Simulation summary

Compound; Symmetry; Case; Theory; Remark; Theoretical band gap [eV]; experiment
LiGaSn₂Se₆; Cc, #9; -; HSEsol; -; 2.36; -
Ba3Gd2O5(O2); C2/m; -; HSE06; -; 4.33; -
ordered In₁.₅Ga₀.₅O₃; R-3, #148; -; an optimally tuned hybrid with spin-orbit coupling; -; 3.60; -
sodium metaborate (NaBO₂); R-3c, #167; -; HSE06; -; 6.04; -
Tb₂SeS₂; Immm, #71; -; an optimally tuned hybrid; 4f levels left out; 3.30; -
chalcopyrite silver gallium disulfide; I-42d, #122; -; HSEsol; -; 2.19; band gap = 2.6 eV (chalcopyrite, direct, approximate)
Zn2Al2S5; P21; -; r2SCAN+rVV10; -; 3.70; -
tetragonal barium tungsten oxide; -; -; B3LYP; -; 6.64; -
Na6InSn2; Cmcm; -; r²SCAN; -; 0.00; -
Ca3SbBO3; P63/mmc; -; DD-r2SCANH with spin-orbit coupling; -; 3.36; -
Pb₂MgO₃; Pnma, #62; -; HSE06; -; 2.68; -
kesterite Ag₂ZnGeS₄; -; -; TASK; -; 2.21; Ag2ZnGeS4 (tetragonal, I-42m): band gap = 2.5 eV
BiTaO4; I41/amd; -; DD-r2SCANH with spin-orbit coupling; -; 4.26; BiTaO4 (P-1): band gap = 2.77 eV (powder, UV-visible diffuse reflectance)
K₃SmO₃; Imma, #74; -; DD-r2SCANH; 4f levels left out; 4.14; -
Sc2In4O9; P-3c1; -; HSE06; -; 4.01; -
SrCaF4; Cmc21; -; HSE06; -; 8.25; -
caesium silver bismuth chloride double perovskite; -; -; r2SCAN+rVV10; -; 2.13; band gap = 2.77 eV (elpasolite (double perovskite), powder, indirect)
LuInO₃; R-3, #148; -; an optimally tuned hybrid with spin-orbit coupling; -; 5.12; -
Nowotny–Juza lithium zinc arsenide; -; -; HSE06; -; 1.64; band gap = 1.51 eV (300 K, optical absorption edge)
SiTe; Cmc21; -; rev-vdW-DF2; -; 0.33; SiTe (amorphous): optical gap = 1.24 eV (mobility edge to mobility edge transition, pump-probe reflectivity)
Ca₂Hf₃O₈; C2/m, #12; -; r2SCAN0; -; 7.00; -
Y₁₀Ta₄O₂₅; Pm, #6; -; HSE06; -; 4.89; -
Ca₂P₂Se₆; P2₁/c, #14; -; HSE06; -; 3.20; -
rock-salt calcium polonide; -; start: r²SCAN; GW (G₀W₀@r2SCAN); -; 2.87; -